DFT results

CdSnO3 in Pnma; HSE06 hybrid DFT; computed Eg^dir 2.57 eV; vs experiment: band gap 3.0 eV (powder)